DFT results

When Sn3O2 [P2] is calculated with r2SCAN+rVV10, the formation energy from the elements is -1.1 eV per atom.
We ran r2SCAN meta-GGA on Li2Si2O5 [Ccc2] and found that its V/N is 11 Å³/atom. In the lab, Li2Si2O5 (Ccc2) shows a volume of 11.23 Å³/atom (293 K, diffraction).
When TaCrO4 [Pmmm] is calculated with r2SCAN meta-GGA, the shear modulus of elasticity is 107 GPa and the Young's modulus is 280 GPa. As measured, TaCrO4 (alloy, P42/mnm) has a shear modulus of 107 GPa and a Young's modulus of 268 GPa.
We ran r2SCAN+rVV10 on H4Si9O16 [I-4] and found that its shear modulus of elasticity is 8 GPa and its Young's modulus is 16 GPa.
When Mn2HfO6 [P-31m] is calculated with derived from a Pourbaix diagram (r2SCAN+U, with tabulated energies of ions and oxides), the maximum Pourbaix decomposition energy per Mn atom at pH 14 from 0.6 to 1.5 V is 0.58 eV.
When MgWN2 [R3m] is calculated with AFQMC on cohesion (with the RPA's size correction), the cohesive energy from auxiliary-field quantum Monte Carlo is 6.12 eV per atom and the ratio of the correlation contribution to the total cohesive energy is 57 %.
When HfCu3O5 [P2_1] is calculated with r2SCAN meta-GGA, the formation energy from the elements is -1.7 eV per atom.
When a (101)-oriented surface of Y4N2SeS2 [C2/m] is calculated with r2SCAN meta-GGA, the specific surface energy is 0.9 J/m².
When ZrMg2O3 [P31m] is calculated with r2SCAN meta-GGA, the ρ is 4.89 g cm⁻³, the energy relative to the most stable decomposition products is 107 meV/atom, the E_coh is 5.78 eV per atom and the density of states at the Fermi level is 0.06 per eV per atom.
When β-MnB4O7 is calculated with r2SCANh, the r²SCANh bandgap E_g is 5.81 eV and the r²SCANh direct–fundamental gap difference is 0.00 eV.
We ran r2SCAN meta-GGA on Rh2Co3Fe3 [Cm] and found that its largest local moment is 3.10 μ_B, its spontaneous magnetization is 1.99 T, its magnitude of the spin polarisation of the Fermi-level density of states is 67 % and its energetic preference for ferromagnetism over the lowest-lying alternative ordering is 141.1 meV per magnetic atom.
When Mn4SiO10 [P42/mnm] is calculated with a test of r2SCAN+U's magnetic order (no splitting calculated) (remark: not an altermagnet), the average altermagnetic spin splitting (HSE06) is 0.000 eV.
When ZnAuTiSb [Cm] is calculated with r2SCAN+rVV10, the formation energy from the elements is -0.3 eV per atom.
When MgLi5SbTe2 [P-3m1] is calculated with r2SCAN+rVV10, the net magnetization is 0.0 Bohr magnetons per atom.
When Nb2Ti2La3Ba2O15 [P-3c1] is calculated with r2SCAN meta-GGA, the V/N is 13 Å³/atom.
We ran r2SCAN meta-GGA on AlBN2 [P2_1] and found that its V/N is 9 Å³/atom.